Calculated properties

| formula | space group | system | method | theoretical Eg [eV] | expt. |
|---|---|---|---|---|---|
| TaIrGe | F-43m | on the lattice of TaIrSi | MS2 | 0.91 | unstrained TaIrGe (cubic half-Heusler (LiAlSi-type), F-43m): band gap 1.64 eV (ceramic, 300 K, UV-vis diffuse reflectance) |
| RbLiHgF6 | P312 | on the lattice of KLiHgF6 | HSE06 | 0.00 | - |
| hexagonal WN | P-6m2 | +2.25% shear strain between [0001] and [1-100] | SCAN | 0.00 | - |
| alpha2-Ti3Al | - | - | PBEsol+DMFT | 0.00 | band gap 0 eV (metallic, no gap) |